DFT results

| compound | space group | case | functional | remark | result | measured |
|---|---|---|---|---|---|---|
| monoclinic gallium sesquiselenide | - | - | DFT-PBE | - | atomic volume 26.2 Å³ per atom | volume = 24.56 Å³/atom (diffraction) |
| (11-20) In2GaPAs2 surface | P3m1, #156 | 8.4 Å thick film | DFT-PBE | - | computed VBM–CBM gap 1.05 eV | - |
| In2SeS | R3m | sheet, 4 layers | r2SCAN+D4 | - | cleavage energy Ecl 0.21 J/m2 | - |
| (10-10) LiPt2Sn surface | P63/mmc, #194 | 11.7 Å thick film | r2SCAN+SOC | doubtful: it includes the strain energy of another functional's geometry | specific surface energy 1.28 J/m2 | - |
| (010) TiTaNbC3 surface | Imm2, #44 | 8.8 Å thick film | DFT-PBEsol | - | average nearest-neighbor distance 2.116 Å; separation of the film's two opposite outermost atomic planes 6.697 Å; minimum interatomic distance 2.032 Å | - |
| YSc2InN4 | I4/mmm | (100) surface, 4.6 Å film | DFT-PBEsol | - | E_vac − E_VBM 3.54 eV | - |
| InGa5P6 | Cm, #8 | neutral indium-on-phosphorus antisite defect (site 1 of 4), 36-atom supercell | DFT-PBEsol | - | mean outward NN displacement Δr around the defect 0.177 Å; largest displacement of a host atom 0.247 Å | - |
| SnPtSe2S2 | - | sheet | SevenNet-l3i5 (machine-learned potential) | - | mixing enthalpy ΔH_mix with respect to SnPtS4 and SnPtSe4 in the same 2D structure 13.12 meV/atom | - |